Computed values

the silver iron sulfide AgFeS₂ in I4̄, No. 82 was studied in mTASK, where its computed band gap equals 1.33 eV. In experiments on AgFeS2 (I-42d), the band gap is 0.88 eV (nanostructure, optical measurements on nanowire ensembles).